Benchmark for LaB5O9 (P21/c)

Volume
- calculated, DFT (r2SCAN): 9.95 Å³/atom
- measured: 9.90 Å³/atom (diffraction)